Computed values

compound, symmetry, case, functional, remark, result, observed
La3NSe3, Pnma, start: r²SCAN, G0W0 from r2SCAN, -, lowest direct Eg^QP (G0W0 from r2SCAN) 2.26 eV; direct QP gap minus fundamental QP gap (G_0W_0 from r2SCAN) 0.00 eV, -
Ba2AgO2Cl, P-6m2, -, r2SCAN+rVV10, -, net magnetization 0.00 Bohr magnetons per atom, -
CsKTe3, Cmc21, -, DFT-HSE06, -, calculated band gap Eg 0.94 eV, -
NbVO3(OH), Cc, -, r2SCAN+rVV10, -, average volume per atom 9.9 Å³ per atom, -
KMoF4, Immm, -, DFT-PBE, -, calculated lowest direct bandgap 1.66 eV, -
Cu3WO6, P1, -, DFT-r2SCAN, -, average volume per atom 12.2 Å³ per atom, Cu3WO6 (Pa-3): volume 11.75 Å³/atom (diffraction)
Mn2VO5, C2/c, element: Mn, PBEsol+U+V, -, mean linear-response U 7.38 eV; metal–ligand Hubbard ⟨V⟩ (LR) 1.18 eV; d character of the VBM (PBEsol+U+V) 26 %, -
Na2PtIn, F-43m, -, DFT-r2SCAN, -, net magnetization 0.00 Bohr magnetons per atom, -
CeSmRh4In2, R-3m, -, DFT-PBE, 4f moments left out, net magnetization 0.00 Bohr magnetons per atom, -
TlCuTe, P4/nmm, -, DFT-PBE, -, net magnetization 0.00 Bohr magnetons per atom, -
B3O4Cl, I41, -, DFT-PBE, -, average volume per atom 24.5 Å³ per atom, -
CsAuO2, Cmcm, -, r2SCANh, -, net magnetization 0.00 Bohr magnetons per atom, -
EuZnIO6, P312, -, "the Hubbard-I limit (on PBEsol, with multiplets scaled to measurement)", -, valence-band-to-4f charge-transfer energy 2.65 eV; lanthanide valence in the Hubbard-I approximation 3, -
SrCdBi2, I4/mmm, -, DFT-r2SCAN, -, ρ_calc 8.07 g/cm³; decomposition energy ΔEd (compound minus competing phases) -4 meV atom⁻¹; cohesive energy Ec 2.44 eV per atom; electronic DOS g(EF) 0.207 per eV per atom, "density 8.35 g/cm³ (SrZnBi2 type, single crystal, X-ray density, X-ray diffraction)"
Mn2FeO3, Immm, -, r2SCAN+U, -, net magnetization 0.00 Bohr magnetons per atom, -
Pa4Pb3, I-43d, -, "the learned potential PET-MAD, at its own relaxed structure and not DFT's", -, volume after relaxation with a machine-learning potential only 28.65 Å³ per atom; formation energy of the structure optimised solely with a machine-learnt potential -0.106 eV per atom; energy above the convex hull after relaxation with a machine-learned potential alone 136 meV atom⁻¹, -